DFT results

Task: estimate the r2SCAN meta-GGA result for LuNi2Si2 (space group I4/mmm) (+1% [100] uniaxial strain).
Answer: lattice constant c 9.411 Å, density 8.079 g/cm³, mean distance to the nearest neighbour 2.415 Å, shortest distance from Lu to its first shell of neighbours 3.003 Å, longest distance from Lu to its first shell of neighbours 3.069 Å and mean transverse strain -0.248 %

Q: What does r2SCAN meta-GGA give for GaAlN2 (space group P3m1) (-1.2% biaxial strain in the (10-10) plane)?
A: The lattice constant c is 5.035 Å, the density is 4.823 g/cm³, the mean distance to the nearest neighbour is 1.893 Å, the shortest distance from Ga to its first shell of neighbours is 1.924 Å, the longest distance from Ga to its first shell of neighbours is 1.951 Å and the strain normal to the (10-10) plane is 0.743 %.

Task: estimate the r2SCAN meta-GGA result for rhombohedral germanium monotelluride (ε_biax = -2.4% in the (10-10) plane).
Answer: lattice constant c 10.76 Å, density 5.972 g/cm³, mean distance to the nearest neighbour 2.773 Å, shortest distance from Ge to its first shell of neighbours 2.773 Å and longest distance from Ge to its first shell of neighbours 3.354 Å
When unstrained GeTe (R3m) is measured, the density is 6.19 g/cm³ (298 K). When unstrained GeTe (rhombohedral, R3m) is measured, a = 4.17, c = 10.71 Å.

Task: estimate the HSE06 hybrid DFT result for CsPbInCl6 (space group P312) (-2.4% uniaxial strain along [11-20]) (remark: doubtful: two programs disagree under PBEsol).
Answer: lattice constant c 7.589 Å

Q: What does r2SCAN+rVV10 give for ZnMoO4 (space group I41/a) (remark: doubtful: two programs disagree under rVV10)?
A: The lattice constant c is 11.42 Å.

Task: estimate the r2SCAN meta-GGA result for delafossite ScCuO2 (space group R-3m) (-1.6% uniaxial strain along [1-100]).
Answer: lattice constant c 17.09 Å, density 4.630 g/cm³, mean distance to the nearest neighbour 1.892 Å, shortest distance from O to its first shell of neighbours 1.823 Å, longest distance from O to its first shell of neighbours 1.823 Å and mean transverse strain 0.357 %
In the lab, unstrained ScCuO2 (R-3m) shows a = 3.216, c = 17.089 Å (diffraction).

Q: What does r2SCAN+D3(BJ) give for Sn3GeS2Se6 (space group P3m1) (-1.2% uniaxial strain along [1-100])?
A: The lattice constant c is 24.61 Å, the density is 5.466 g/cm³, the mean distance to the nearest neighbour is 2.614 Å, the shortest distance from Sn to its first shell of neighbours is 2.576 Å, the longest distance from Sn to its first shell of neighbours is 2.686 Å and the mean transverse strain is 0.318 %.

Q: What does r2SCAN meta-GGA give for CaCu2SiS4 (space group I-42m) (+1.6% [100] uniaxial strain)?
A: The lattice constant c is 8.938 Å, the density is 3.433 g/cm³, the mean distance to the nearest neighbour is 2.259 Å, the shortest distance from Si to its first shell of neighbours is 2.127 Å, the longest distance from Si to its first shell of neighbours is 2.127 Å and the mean transverse strain is -0.831 %.